Q: What does PBEsol give for C1 N2 Nb3 (010) [Amm2] (d_slab = 13.7 Å)?
A: The electron work function is 4.2 eV.

Q: What does PBEsol give for a thin film exposing the (111) face of Fe3 Pt1 (~9 Å thick, outermost Fe replaced by Cu)?
A: The electron work function is 4.8 eV.

Q: What does r2SCAN give for Ba1 Cu1 (10-10) [P6₃/mmc] (d_slab = 7.7 Å)?
A: The electron work function is 2.7 eV.
Measurements on Ba1 Cu1 (P63/mmc) find a work function of 2.5 eV.

Q: What does PBE give for Al1 As1 Ni2 (100) [Pmn2₁] (d_slab = 7.0 Å)?
A: The electron work function is 4.6 eV.